Computed values

| crystal | space group | functional | result | expt. |
|---|---|---|---|---|
| Rb₃CaCe₂Se₆ | C2/m | r2SCAN+rVV10 | net magnetization 0.00 μB/atom | - |
| MnPS₄ | P1̄ | r2SCAN+rVV10 | hull distance 11 meV atom⁻¹; crystal binding energy relative to isolated atoms 3.77 eV per atom; calculated density 2.82 g/cm^3 | - |
| RbBaCrCl₆ | P3̄1c | r2SCAN+U+rVV10 | average Rb Bader charge 0.87 e; average Ba Bader charge 1.64 e; average Cr Bader charge 1.68 e; average Cl Bader charge -0.70 e | - |
| KLaCr₂O₈ | P2₁/c | r2SCAN meta-GGA | V/N 15.0 Å³ per atom | volume 15.01 Å³/atom (diffraction) |
| HfO₂ | Pbca | r2SCAN meta-GGA | bulk modulus 225 GPa | bulk modulus 220 GPa (at room temperature, by x-ray diffraction under pressure) |
| HfV6P4 | P-6m2 | r2SCAN meta-GGA | free-carrier plasma energy without interband screening 2.14 eV; minimum principal-axis bare plasma energy ħω_p,min 1.89 eV; lowest plasmon frequency 21.24 eV; percentage of solar radiation absorbed by an opaque slab 43 %; VLT (10 nm film) 20 %; width of the hyperbolic region 0.00 eV | - |
| Na2CuAlAs2 | Ibam | r2SCAN meta-GGA | nearest-neighbour Al–As distance 2.50 angstrom; nearest-neighbour Cu–As distance 2.57 angstrom; nearest-neighbour Na–As distance 2.93 angstrom | - |
| Rb₂CaThTe₄ | P2/m | r2SCAN+rVV10 | DOS-weighted average of E − E_VBM over occupied Te 5s states -9.67 eV; number of 5p electrons per tellurium atom in filled states 4.9; DOS-weighted average of E − E_VBM over occupied Te 5p states -1.28 eV | - |
| TiVMoRh | F-43m | r2SCAN meta-GGA | ħω_p 3.29 eV; rms band velocity at the Fermi level 3.97 ×10⁵ m/s; interconnect figure of merit ρλ 20.4 ×10⁻¹⁶ Ω m² | - |
| CuMn₅S₈ | F4̄3m | r2SCAN meta-GGA | number of 3d electrons per copper atom in filled states 9.6; Cu 3d-band center vs. E_F (occupied states) -2.57 eV; number of 3d electrons per manganese atom in filled states 5.3; Mn 3d-band center vs. E_F (occupied states) -3.44 eV; number of 3p electrons per sulfur atom in filled states 4.8; S 3p-band center vs. E_F (occupied states) -3.73 eV | - |
| LiIrGe | P4/nmm | r2SCAN meta-GGA | C_abs/V of a small sphere in water (400–700 nm) 12 μm²/μm³; C_abs/V of a small sphere in water (700–1350 nm) 3.3 μm²/μm³ | - |
| LiCo₂O₄ | C2/c | HSE06 hybrid DFT | largest magnitude of the magnetisation integrated over one Co-centred atomic sphere 1.03 Bohr magnetons | - |